Computed values

| Formula | Symmetry | System | experiment | Theory | Theoretical minimum direct band gap [eV] |
|---|---|---|---|---|---|
| antiperovskite Ca3NSb | - | - | - | PBE | 0.458 |
| antifluorite Na2S | Fm-3m | at 4 GPa | - | GW (G₀W₀@PBE) | 4.689 |
| CuAu-type In0.5Ga0.5P | - | - | In0.5Ga0.5P (alloy, F-43m): band gap 1.9 eV (298 K, direct, random alloy (disordered Ga/In)) | PBEsol | 0.906 |
| lonsdaleite elemental silicon | - | under 2 GPa | Si (Fd-3m) at ambient pressure: smallest direct gap 3.29 eV (single crystal, 300 K, low-field Schottky-barrier electroreflectance) | SCC-DFTB (tight binding) | 1.466 |
| ordered Ga0.25Al0.75As | P-4m2 | - | Ga0.25Al0.75As (alloy, F-43m): smallest direct gap 2.42 eV (300 K, Schottky barrier photoresponse) | PBE0@PBE | 2.711 |
| Si2N2O | Cmc21 | +2% uniaxial strain along [010] | - | PBEsol | 4.885 |
| SrCu2Se2 | I4/mmm | at the lattice parameters of BaCu2Se2 | - | optB88-vdW | 0.410 |
| NaCl-type barium monoselenide | - | biaxially strained by +0.5% in the (001) plane | unstrained BaSe (NaCl structure, Fm-3m): smallest direct gap 3.66 eV (2 K, at X) | GW (G₀W₀@PBE) | 3.263 |
| zinc-blende InP | F-43m | - | band gap 1.34 eV (zincblende, 300 K, direct) | GW (G₀W₀@LDA) | 1.261 |
| CdZn2Se3 | I-4m2 | at the lattice parameters of MgZn2Se3 | - | PBEsol | 0.947 |
| AlB2N2P | P3m1 | - | - | BLYP | 1.462 |
| ordered Ge0.5Si0.5C | P-4m2 | biaxially strained by +2% in the (100) plane | - | GW (G₀W₀@PBEsol) | 2.436 |
| Ga2YN3 | P3m1 | - | - | PBE | 1.495 |
| rock-salt NaF | Fm-3m | - | band gap 11.5 eV | GW (G₀W₀@PBE) | 10.66 |
| TiSi2C3 | I-4m2 | -1% biaxial strain in the (001) plane | - | PBEsol | 0.740 |
| wurtzite zinc(II) sulfide | - | biaxially strained by -1% in the (0001) plane | unstrained ZnS (2H, P63mc): band gap 3.91 eV (2 K, gap at Gamma) | HSE06@PBE | 3.497 |
| NaYSe2 | R-3m | - | - | WC | 2.674 |
| stishovite (silicon dioxide) | P4_2/mnm | uniaxial strain ∥ [110]: +2% | unstrained SiO2 (P42/mnm): optical gap 8.75 eV (single crystal, 290 K, optical absorption threshold) | GW (G₀W₀@PBE) | 8.024 |
| HfSiC2 | P3m1 | ε = +3% along [1-100], all other strain components zero | - | LDA | 1.458 |
| zincblende beryllium selenide | - | under 5 GPa | BeSe (zincblende, F-43m) at ambient pressure: smallest direct gap 5.5 eV (direct gap at zone centre) | GW (G₀W₀@PBE) | 6.162 |
| galena (lead sulphide) | - | biaxially strained by -1.5% in the (001) plane | unstrained PbS (rocksalt, Fm-3m): smallest direct gap 0.41 eV (300 K) | GW (G₀W₀@PBE) | 0.562 |
| rock-salt ZnO | Fm-3m | - | ZnO (P63mc): band gap 3.2 eV (300 K) | WC | 2.244 |
| ordered AlSe0.5S0.5 | R3m | at the lattice parameters of Ga2SeS | - | LDA | 1.988 |
| cristobalite-type boron orthophosphate | I-4 | biaxially strained by +3% in the (100) plane | - | HSE06@PBE | 9.155 |
| ScAl2N3 | P3m1 | - | - | PBEsol0 | 4.985 |
| CaC2 (calcium acetylide) | I4/mmm | biaxially strained by +2.4% in the (100) plane | - | PBEsol | 2.173 |
| NaCl-type calcium sulphide | - | - | smallest direct gap 5.34 eV (NaCl structure, 2 K, at X) | PBE | 3.432 |
| 2H-SnS2 | P-3m1 | -1% biaxial strain in the (0001) plane | unstrained SnS2 (CdI2 type (C6), P-3m1): smallest direct gap 2.88 eV (direct transition, optical absorption) | r2SCAN0 | 3.629 |
| ZnAl2O4 spinel | Fd-3m | +2.4% uniaxial strain along [001], other dimensions held | - | HSE06@PBE | 5.740 |
| zincblende cadmium(II) telluride | F-43m | - | band gap 1.5 eV (sphalerite, at Γ) | HSE06 | 1.316 |
| LiC | Immm | - | - | LDA | 3.295 |
| zhangpeishanite (BaFCl) | - | - | - | LAK | 5.993 |